First-principles data

r2SCAN meta-GGA run on NiGaGe [F-43m] finished: V/N = 14.8 Å³ per atom
rev-vdW-DF2 run on KAs4O6I [P6/mmm] finished: V/N = 18.7 Å³ per atom [measured: volume 18.35 Å³/atom (diffraction)]
HSE06 hybrid DFT run on CdZr(AsO4)2 [I-4m2] finished: V/N = 12.2 Å³ per atom
r2SCAN+rVV10 run on HgZn3Te4 [P-43m] finished: V/N = 29.7 Å³ per atom
rev-vdW-DF2 run on matlockite (lead fluorochloride) finished: V/N = 20.4 Å³ per atom [measured: volume 20.31 Å³/atom (diffraction)]
DFT (PBE) run on Tl₂YSbS₄ [#10] finished: V/N = 26.6 Å³ per atom
DFT (PBE) run on Ti₃PtN [#140] finished: V/N = 13.8 Å³ per atom
r2SCAN meta-GGA run on CaAc2HfS6 [P21/c] finished: V/N = 25.4 Å³ per atom
r2SCAN meta-GGA run on Na2Pb2O5 [Cmcm] finished: V/N = 13.7 Å³ per atom
rev-vdW-DF2 run on PbGe₂Br₃Cl₃ [#157] finished: V/N = 28.8 Å³ per atom
r2SCAN meta-GGA run on Na2PbO3 [C2/m] finished: V/N = 13.0 Å³ per atom
r2SCAN meta-GGA run on Cs₂Lu₃Zn₅Ge₅ [#156] finished: V/N = 23.9 Å³ per atom